Pd4Sn [P2/m]
functional: revTPSS
calculated bandgap energy: 0.0 eV

CsNa$_{2}$Bi [No. 59]
functional: PBEsol
lowest zone-center optical phonon frequency (negative if imaginary): 37.75 cm-1

trigonal elemental selenium
functional: PET-OMat-S+D3(BJ) (machine-learned potential)
isotropic average of the lattice thermal conductivity tensor at 300 K: 2.799 W/(m K)
κ$_{ph}$(300 K) perpendicular to the c axis: 1.748 W/(m K)
lattice thermal conductivity in the c direction at 300 K: 4.900 W/(m K)
isotopically pure lattice thermal conductivity κ$_{pure}$ at 300 K, averaged over x, y and z: 2.851 W/(m K)
expt.: thermal conductivity 2.04 W/(m K) (hexagonal, 298 K), thermal conductivity 1.31 W/(m K) (gray, in the basal plane, 300 K), thermal conductivity 4.52 W/(m K) (along c, 300 K, compiled reference value)

Tl3VS4 [I-43m]
functional: r2SCAN+SOC
heat of formation: -0.7 eV atom⁻¹

CsBe$_{4}$P$_{2}$As [No. 123]
functional: PBEsol
V/N: 17 Å³/atom

BaTa$_{2}$As$_{2}$O$_{11}$ [No. 166], ε$_{biax}$ = +1.2% in the (11$\bar{2}$0) plane
functional: GW (G0W0@HSE06)
calculated bandgap energy: 5.1 eV

Ag$_{3}$VS$_{2}$Se$_{2}$ [No. 35]
functional: r2SCAN
remark: without LO-TO splitting
maximum zone-center phonon frequency (no LO-TO splitting): 399 cm-1

GaAl$_{3}$Sb$_{2}$As$_{2}$ [No. 25]
functional: r2SCAN+D4
CBM effective mass: 0.14 m_e

Ga$_{4}$P$_{2}$AsSb [No. 82]
functional: r2SCAN
bulk modulus B: 73 GPa

Sc$_{2}$PtGa$_{3}$ [No. 156]
functional: OFR2
density of states N(E) averaged over approximately E$_{F}$ ± 0.2 eV: 0.554 states/eV per atom

In$_{4}$AsP$_{3}$ [No. 8], same cell size and shape as In$_{4}$SbP$_{3}$
functional: HSE06
calculated lowest direct bandgap: 0.813 eV

Hf$_{4}$AuGa [No. 97]
functional: vdW-DF3-opt2
V/N: 20 Å³/atom

TiPt$_{6}$Pd [No. 123], ε$_{biax}$ = -1% in the (001) plane
functional: LDA (VWN)+SOC
calculated bandgap energy: 0.0 eV

In$_{4}$NSb$_{3}$ [No. 25]
functional: HSEsol
density of states N(E) averaged over approximately E$_{F}$ ± 0.4 eV: 0.094 states/eV per atom

RbMgAgTe$_{2}$ [No. 119], under uniaxial strain of +1% in the [001] direction
functional: mBEEF
V/N: 33 Å³/atom

CaTi$_{2}$Ir$_{2}$ [No. 139], under 5 GPa
functional: SevenNet-l3i5 (machine-learned potential)
lowest zone-center optical phonon frequency (negative if imaginary): 74.70 cm-1

Ir2In2B [Immm]
functional: PBEsol
density of states N(E) averaged over approximately E$_{F}$ ± 0.2 eV: 0.322 states/eV per atom
Hill-averaged shear modulus G$_{H}$: 70.72 GPa
E$_{VRH}$: 186.2 GPa
VRH Poisson's ratio: 0.316
longitudinal sound speed in the polycrystalline material: 4.458 km s⁻¹
polycrystalline transverse sound velocity: 2.312 km s⁻¹

Ti$_{4}$NbMo$_{3}$C$_{4}$ [No. 160]
functional: PBEsol
density of states N(E) averaged over approximately E$_{F}$ ± 0.4 eV: 0.804 states/eV per atom

SnC$_{5}$Si$_{2}$ [No. 38]
functional: r2SCAN
heat of formation: 1.0 eV atom⁻¹

NaCuHgSnSe$_{4}$ [No. 82], ε$_{biax}$ = -2.4% in the (110) plane
functional: PBEsol
V/N: 26 Å³/atom

Zr$_{4}$TiGa [No. 123]
functional: optB88-vdW
V/N: 21 Å³/atom

InGa5AlAs7 [R3m]
functional: PBEsol
remark: doubtful: the gap is so narrow that the bands may be inverted
directionally averaged hole effective mass (harmonic mean): 0.092 m_e

Mg4Hg2Te3S3 [P1]
functional: r2SCAN
total (electronic + ionic) dielectric constant: 11

Au5Sn [R32]
functional: r2SCAN+SOC
heat of formation: 0.0 eV atom⁻¹
expt.: formation enthalpy -34.8 kJ/mol (ζ′, hcp)

IrPt$_{3}$Sn$_{8}$ [No. 221]
functional: MACE-MPA-0 (machine-learned potential)
polycrystalline transverse sound velocity: 1.613 km s⁻¹
θ$_{D}$ from the mean sound velocity: 190.1 K

MoZrTa$_{2}$Si$_{2}$ [No. 42]
functional: PET-MAD-S 1.6 (machine-learned potential)
V/N: 16 Å³/atom

BaSrSn [F-43m]
functional: PET-OMAD-S (machine-learned potential)
heat of formation: -0.6 eV atom⁻¹

Ti4GaSn [C2/m]
functional: PET-OMAD-S (machine-learned potential)
lowest zone-center optical phonon frequency (negative if imaginary): 104.8 cm-1

Zn$_{2}$As$_{2}$O$_{7}$ (zinc pyroarsenate) [No. 12], same cell size and shape as Mn$_{2}$As$_{2}$O$_{7}$
functional: r2SCAN
remark: without LO-TO splitting
maximum zone-center phonon frequency (no LO-TO splitting): 952 cm-1

NiGaAs [F-43m]
functional: PBEsol
heat of formation: -0.3 eV atom⁻¹

V$_{4}$W [No. 166]
functional: PET-MAD-S 1.6 (machine-learned potential)
elastic modulus C$_{44}$: 50.19 GPa
VRH Poisson's ratio: 0.378
longitudinal sound speed in the polycrystalline material: 4.769 km s⁻¹
polycrystalline transverse sound velocity: 2.112 km s⁻¹
θ$_{D}$ from the mean sound velocity: 293.9 K

AlGeP [No. 156]
functional: PBEsol
calculated bandgap energy: 0.6 eV